Computed values

Compound; Theory; Mean atomic volume [Å³ per atom]; expt.
reidite-type HfSiO4; PBE; 9.8; HfSiO4 (I41/amd): volume 10.73 Å³/atom (diffraction)